First-principles data

Q: What does r²SCAN+rVV10 give for the thallium mercury tin telluride Tl2HgSnTe4 (I-42m)?
A: The mean atomic volume is 33 Å³/atom.
Measurements on it find a volume of 31.54 Å³/atom (175 K, diffraction).

Task: estimate the r²SCAN+rVV10 result for the cesium sulfide Cs2S2 (Immm).
Answer: magnetic moment 0.0 μB/atom

Q: What does DFT (r2SCAN) give for the (112) surface of Ti5Ru6Al (Immm)?
A: The work function is 3.9 eV.

Q: What does hybrid DFT (HSE06) give for Al8Mg7SrO8N8 (P1) (NM calculation)?
A: The formation energy is -2.0 eV per atom.

Q: What does r²SCAN+D4 give for AgHg2F3 (C2/m)?
A: The mean atomic volume is 17 Å³/atom.

Q: What does DFT (r2SCAN) give for the (210) surface plane of W-Al compound W3Al (Pm-3n)?
A: The work function is 4.6 eV.

Q: What does DFT (r2SCAN) give for the Sc-Rh compound Sc5Rh2 (C2/c)?
A: The formation energy is -0.6 eV per atom.

Task: estimate the r²SCAN, against HSE06's band edges result for a zinc interstitial defect in ordered Hf0.5Ti0.5O2 (P-1).
Answer: deepest defect level measured from the nearest band edge 1.04 eV

Task: estimate the DFT (r2SCAN) result for Sr3B2O6 (0001) (R-3c).
Answer: valence band maximum below the vacuum level 4.7 eV

Q: What does DFT (r2SCAN) give for Sc3Co7B2 (P63/mmc)?
A: The shear modulus is 42 GPa and the Young's modulus (Y) is 115 GPa.

Q: What does DFT (r2SCAN) give for TbNiGa4 (Cmcm)?
A: The mean atomic volume is 17 Å³/atom.

Q: What does hybrid DFT (HSE06) give for BaGd2PtO5 (P4/mbm)?
A: The calculated energy band gap is 4.0 eV.

Q: What does hybrid DFT (HSE06) give for SnZn2GeN4 (Pmn21)?
A: The calculated energy band gap is 1.9 eV.

Task: estimate the DFT (r2SCAN) result for the Ta-W-Mo compound Ta5W5Mo2 (P4/mmm).
Answer: mean atomic volume 17 Å³/atom

Task: estimate the DFT (r2SCAN) result for the cobalt platinum oxide CoPtO2 (R-3m).
Answer: density 11.61 g/cc, formation energy ΔEcp relative to the most competing phases -113 meV per atom, cohesive energy per atom 5.10 eV per atom and D(EF) 0.10 per eV per atom

Task: estimate the DFT (r2SCAN) result for Ba24Ge7TaO40 (I-4m2).
Answer: density 6.11 g/cc, formation energy ΔEcp relative to the most competing phases 37 meV per atom, cohesive energy per atom 5.49 eV per atom and D(EF) 0.04 per eV per atom